{"compound": "LiCdPTe4", "space_group": "No. 82", "method": "r²SCAN", "electron effective mass m* [m0]": 0.80}
{"compound": "Ta3W", "space_group": "No. 63", "method": "PET-OMat-S (machine-learned potential)", "cell volume per atom [Å³/atom]": 17.7}
{"compound": "Zr6AuSn", "space_group": "No. 200", "method": "PET-OMat-S (machine-learned potential)", "remark": "without LO-TO splitting", "ω_max(Γ) [cm⁻¹]": 247}
{"compound": "Zr2CSb", "space_group": "No. 166", "method": "PET-OMat-S (machine-learned potential)", "bulk modulus B_0 [GPa]": 123}
{"compound": "Si3Ge3N8", "space_group": "Cc", "method": "r²SCAN", "density [g/cm³]": 4.327, "average nearest-neighbor distance [Å]": 1.752, "cell length a [Å]": 7.951, "unit-cell edge length b [Å]": 13.84, "length of lattice vector c [Å]": 5.779, "angle between the a and c axes of the conventional cell [degrees]": 90.56}
{"compound": "Sc2GaN3", "space_group": "P3m1", "method": "RPA@r2SCAN", "formation energy [eV/atom]": -1.27}
{"compound": "Cd2HgBeS4", "space_group": "No. 25", "method": "PBEsol", "remark": "doubtful", "static relative permittivity": 11.7}
{"compound": "AlInGa2S4Se2", "space_group": "No. 1", "system": "+2.4% strain along [010], no Poisson relaxation", "method": "DD-RSH-CAM", "computed min. direct gap [eV]": 2.244}
{"compound": "β-gallium oxide", "space_group": "No. 12", "system": "-3% biaxial strain parallel to (001)", "method": "HSEsol", "computed min. direct gap [eV]": 4.351, "experiment": "unstrained Ga2O3 (β, C2/m): smallest direct gap 4.9 eV (ARPES)"}
{"compound": "InAlO3", "space_group": "No. 160", "system": "biaxially strained by -3.6% in the (11-20) plane, cell otherwise fixed", "method": "HSE06", "computed VBM–CBM gap [eV]": 4.42}
{"compound": "HfV2MoO6", "space_group": "No. 146", "method": "PET-OMat-S (machine-learned potential)", "cell volume per atom [Å³/atom]": 11.9}
{"compound": "chalcopyrite MgSiN2", "space_group": "I-42d", "method": "PBEsol", "VRH shear modulus G [GPa]": 96.57, "VRH Young's modulus [GPa]": 245.8, "elastic modulus C11 [GPa]": 312.1, "elastic modulus C12 [GPa]": 97.82, "elastic modulus C13 [GPa]": 156.8, "experiment": "MgSiN2 (Pna21): shear modulus 113 GPa (powder), Young's modulus 281 GPa (ceramic)"}
{"compound": "K2Na2OSe", "space_group": "No. 99", "system": "+1.6% biaxial strain parallel to (100)", "method": "vdW-DF-cx", "cell volume per atom [Å³/atom]": 23.3}
{"compound": "Tl3IBr2", "space_group": "No. 71", "method": "r²SCAN", "formation energy [eV/atom]": -0.99}
{"compound": "VCr7", "space_group": "No. 200", "method": "RPA@r2SCAN", "ΔH_mix from the Pm-3n end members Cr and V [meV atom⁻¹]": 3.123}
{"compound": "Mg2NiAg", "space_group": "No. 225", "system": "at the lattice parameters of Mg2PtAg", "method": "LDA", "mean density of states in a window of roughly ±0.2 eV centred on E_F [states/eV per atom]": 0.428, "⟨v_F⟩ [10⁵ m/s]": 7.981, "maximum local spin moment [Bohr magnetons]": 0.000}
{"compound": "NaLiZnTe2", "space_group": "No. 156", "method": "CAM-B3LYP", "computed VBM–CBM gap [eV]": 4.28}
{"compound": "CuGa7", "space_group": "No. 225", "method": "HSE12", "cell volume per atom [Å³/atom]": 17.1}
{"compound": "Cu2SnCl6", "space_group": "No. 148", "method": "PET-OMat-S+D3(BJ) (machine-learned potential)", "elastic modulus C44 [GPa]": 8.46, "ν_VRH": 0.248}
{"compound": "Hf2Zn", "space_group": "I4/mmm", "method": "r²SCAN", "phonon-limited basal-plane resistivity at room temperature [μΩ-cm]": 27.15, "phonon-limited electrical resistivity ρ_c at room temperature [μΩ-cm]": 49.76, "electron-phonon coupling parameter": 0.483, "mean free path of electrons at room temperature [nm]": 4.392}
{"compound": "ScInZn2Rh2O8", "space_group": "C2/m", "method": "HSEsol", "electron effective mass m* [m0]": 0.51}
{"compound": "HfTaNbC3", "space_group": "No. 156", "system": "-1.2% biaxial strain parallel to (11-20)", "method": "HSEsol+SOC", "computed VBM–CBM gap [eV]": 0.00}
{"compound": "La3InS6", "space_group": "No. 146", "method": "r²SCAN", "lowest ω_opt(Γ) (< 0 if imaginary) [cm⁻¹]": 70.79, "one-third of the trace of the high-frequency dielectric tensor": 6.029, "static refractive index n(0) averaged over directions": 2.455, "n_e − n_o": -0.055}
{"compound": "sphalerite (zinc sulfide)", "method": "PBEsol", "cell length a [Å]": 5.359, "density [g/cm³]": 4.206, "average nearest-neighbor distance [Å]": 2.320, "experiment": "a = 5.406 Å (zincblende), density 4.088 g/cm³ (cubic, single crystal, 298 K)"}